DFT-PBEsol gives PtCdAg2 (space group P-6m2, no. 187) a heat of formation of 0.0 eV per atom.
DFT-HSE06 predicts that PdPt2Pb2 (space group R-3m, no. 166) has a wavenumber of the lowest-lying optical phonon at the Brillouin zone centre (negative if imaginary) of 72.41 1/cm.
DFT-r2SCAN gives Ta4Nb2V (space group Cmmm, no. 65) an average volume per atom of 18 Å3/atom.
r2SCAN+rVV10 predicts that Al4NP2Bi (space group Pmm2, no. 25) has a D(E) averaged from about 0.2 eV below to about 0.2 eV above E_F of 0.247 states/eV per atom.
DFT-HSE06 predicts that SrCa3Hg8 (space group Cm) (remark: doubtful) has an average volume per atom of 27 Å3/atom.
DFT-HSE06 predicts that Ti3Al (trititanium aluminide) (space group I4/mmm, no. 139) has a calculated electronic band gap of 0.0 eV. As measured, Ti3Al (P63/mmc) has a band gap of 0 eV (metallic, no gap).
PET-OMAD-S (machine-learned potential) gives InGa2Sb2P (space group Cmc2_1, no. 36) a shear modulus (VRH average) of 27.07 GPa, an E_Hill of 69.34 GPa, a Γ-point frequency of the computational cell's topmost phonon branch of 337.2 1/cm, an excess enthalpy over a mechanical mixture of Cmc21 InGa2P3 and Cmc21 InGa2Sb3 of 32.18 meV/atom, a Poisson's ratio from the Hill-averaged bulk and shear moduli of 0.281 and a Vickers hardness (empirical model) of 4.088 GPa.
DFT (LDA) gives SrSiF6 (strontium fluorosilicate) (space group Fm-3m, no. 225) (on the lattice of SrTiF6) a calculated electronic band gap of 6.2 eV.
SG4 gives Be3Zn2SeTe4 (space group R3m, no. 160) a calculated electronic band gap of 1.2 eV.
DFT-HSE06 gives NiAs-type AuSn (-0.5% uniaxial strain along [0001]) an average volume per atom of 23 Å3/atom. In the lab, unstrained AuSn (P63/mmc) shows a volume of 22.35 Å³/atom (diffraction).
DFT-PBEsol predicts that Zn2Cd2OTe3 (space group C2, no. 5) has an average volume per atom of 25 Å3/atom.
DFT (LDA) gives BaSrSi (space group F-43m, no. 216) a wavenumber of the lowest-lying optical phonon at the Brillouin zone centre (negative if imaginary) of 97.88 1/cm.
DFT-PBEsol gives HfAuGa (space group P-6m2, no. 187) (remark: doubtful: the cell's symmetry or starting geometry may have kept it from a lower structure) a heat of formation of -0.6 eV per atom.
DFT-HSE06 predicts that Na3LiO2 (space group P-4m2, no. 115) has a calculated E_g^dir of 3.959 eV.
DFT-PBEsol predicts that LaAgCdAs2 (space group P3m1, no. 156) (on the lattice of LaAgCdP2) has a wavenumber of the lowest-lying optical phonon at the Brillouin zone centre (negative if imaginary) of 70.22 1/cm.
DFT-HSE06 gives BaNb2O6 (barium metaniobate) (space group Pbam, no. 55) (remark: without LO-TO splitting) a maximum zone-center phonon frequency (no LO-TO splitting) of 861 1/cm.
PET-OMat-S (machine-learned potential) predicts that Y2NaAgS4 (space group Pm, no. 6) has a Γ-point frequency of the computational cell's topmost phonon branch of 300.1 1/cm.
PET-OMat-S (machine-learned potential) gives PdAgAl2 (space group P4/mmm, no. 123) a shear modulus (VRH average) of 28.36 GPa, an E_Hill of 78.71 GPa, a single-crystal elastic constant C11 of 136.5 GPa, a single-crystal elastic constant C12 of 111.9 GPa, a single-crystal elastic constant C13 of 110.1 GPa and a single-crystal elastic constant C33 of 121.5 GPa.
HSE06+BSE predicts that Rb3CrO3F3 (space group R3) (on the lattice of Rb3MoO3F3) has a lowest direct exciton binding energy of 3.900 eV and an E_opt (first bright exciton) of 2.629 eV.
SevenNet-0 (machine-learned potential) gives HfTiN2O (space group I4mm, no. 107) an average volume per atom of 16 Å3/atom.
rVV10 gives Sn3TeSe8 (space group R-3m, no. 166) a wavenumber of the lowest-lying optical phonon at the Brillouin zone centre (negative if imaginary) of 45.99 1/cm.
DFT-HSE06 gives Cu4AlGaS6 (space group Cm) a heat of formation of -0.6 eV per atom.
DFT-r2SCAN predicts that Ta2AlCo5 (space group C222, no. 21) (+2.4% uniaxial strain along [100], other dimensions held) has a mean nearest-neighbor separation of 2.542 angstrom, a min. Al–1NN distance of 2.553 angstrom and a maximum distance from Al to its first-shell neighbors of 2.768 angstrom.
SevenNet-0 (machine-learned potential) gives C2GeSi7 (space group R3m, no. 160) a wavenumber of the lowest-lying optical phonon at the Brillouin zone centre (negative if imaginary) of 64.57 1/cm.